Simulation summary

formula  space group  system  functional  remark  result  experimental value
PbSnSeS  Cm  -  vdW-DF3-opt2  -  energy of exfoliation 32.6 meV Å⁻²  -
Fe2P-type MnFeP  -  -  r2SCAN  -  maximum magnetic moment on an individual atom 3.14 Bohr magnetons; saturation magnetic polarisation J_s 1.53 T; absolute DOS spin polarization at E_F 18 %; energy gain of the FM state over the most stable alternative spin configuration 88 meV per magnetic atom  MnFeP (Pnma): ordered moment = 2.6 μB (for Mn)
Al3 Se12 Y5  No. 230  -  r2SCAN+rVV10  -  cell volume per atom 26.0 Å^3/atom  -
Cl3 Ge1 Tl1  No. 19  -  r2SCAN+rVV10  -  D_calc 4.50 g/cm3; energy relative to competing phases 12 meV/atom; cohesive energy of the solid 3.16 eV/atom  -
Ag1 Mg8 Ni15 O24  No. 8  -  r2SCAN+U  the magnetic order is undecided  magnetization M 0.02 μB per atom  -
Al1 O8 Rb1 Ti3  No. 8  -  r2SCAN  -  D_calc 4.28 g/cm3; energy relative to competing phases 21 meV/atom; cohesive energy of the solid 6.35 eV/atom  -
SC16 GaAs  No. 205  -  r2SCAN  -  modulus of rigidity 52 GPa; Young modulus 124 GPa  GaAs (F-43m): shear modulus = 46.6 GPa; GaAs (zincblende, F-43m): Young's modulus = 120 GPa
C1 O3 Sc4  No. 221  -  r2SCAN  -  surface energy of the most stable facet and termination 1.17 J m⁻²  -
perovskite CdVO3  Pnma  -  r2SCAN+U  -  cell volume per atom 10.7 Å^3/atom  -
Cr12 Cs1 Nb16 Si6 Te2 V9  No. 187  -  r2SCAN  -  formation energy per atom -0.23 eV/atom  -
Ti2Os3Si  P63/mmc  -  r2SCAN  -  formation energy per atom -0.40 eV/atom  -
Ca2PI  R-3m  (0001) surface  r2SCAN  may be polar  surface energy 0.91 J m⁻²  -
TaNb11Si11B  Amm2  (001) surface  r2SCAN  -  surface energy 1.79 J m⁻²  -
HfIn  Cmcm  (111) surface  r2SCAN  -  surface energy 1.26 J m⁻²  -
Ca4MgTe3Se2  Immm  -  r2SCAN  -  D_calc 4.19 g/cm3; energy relative to competing phases 46 meV/atom; cohesive energy of the solid 4.06 eV/atom  -
Al1 Pt2 Zn1  No. 123  -  r2SCAN  -  modulus of rigidity 77 GPa; Young modulus 204 GPa  -
K1 O7 Si2 Ta1  No. 127  B at the Si position  derived from HSE06, and from the study of a defect (r2SCAN, against HSE06's band edges, with one trapped carrier's self-interaction removed)  -  distance from the dopant's acceptor transition level to the nearer of the VBM and CBM 1.49 eV  -
Ir2 Zn1 Zr1  No. 63  -  r2SCAN  -  D_calc 14.44 g/cm3; energy relative to competing phases 38 meV/atom; cohesive energy of the solid 6.05 eV/atom; density of states at the Fermi energy 0.42 per eV per atom  -
GeIrO4  Pmma  -  r2SCAN  -  formation energy per atom -1.33 eV/atom  -
Au3 Pd1  No. 139  -  r2SCAN  -  cell volume per atom 16.8 Å^3/atom  -
Mn1 Si1 Zr1  No. 62  -  r2SCAN, by a search for non-collinear orders  -  M_tot (noncollinear) 0.00 μB per formula unit  -
C2 Hg3 Mo1 Nb3 Pd1  No. 164  -  r2SCAN  -  bulk modulus K 151 GPa  -
Cs8PdI6  Fm-3m  neutral I vacancy  r2SCAN+rVV10  -  change in total supercell magnetisation on introducing a vacancy 1 Bohr magnetons  -
Ni1 Pt2 Si6  No. 71  -  r2SCAN  -  cell volume per atom 15.0 Å^3/atom  -
Ga3 Ni1 Rh4  No. 47  -  r2SCAN  -  bulk modulus K 216 GPa  -
SrCa3CdO5  Immm  -  r2SCAN  -  D_calc 4.43 g/cm3; cohesive energy of the solid 5.03 eV/atom  -
Ir1 Nb1 Ta1  No. 65  -  r2SCAN  -  formation energy per atom -0.55 eV/atom  -
Mg1 O8 Sc2 Si2  No. 14  -  r2SCAN  -  magnetization M 0.00 μB per atom  -
Cr5 Mo1 O24 Sc4  No. 35  -  r2SCAN+rVV10  -  calculated energy band gap 2.10 eV  -
Cu1 Mg32 O40 V7  No. 83  -  r2SCAN+U  the magnetic order is undecided  magnetization M 0.03 μB per atom  -
Ca4 Cd1 O5  No. 12  -  r2SCAN  -  D_calc 2.48 g/cm3; energy relative to competing phases 489 meV/atom; cohesive energy of the solid 4.71 eV/atom  -
Bi2 C2 Zr3  No. 166  -  r2SCAN  -  cell volume per atom 20.4 Å^3/atom  -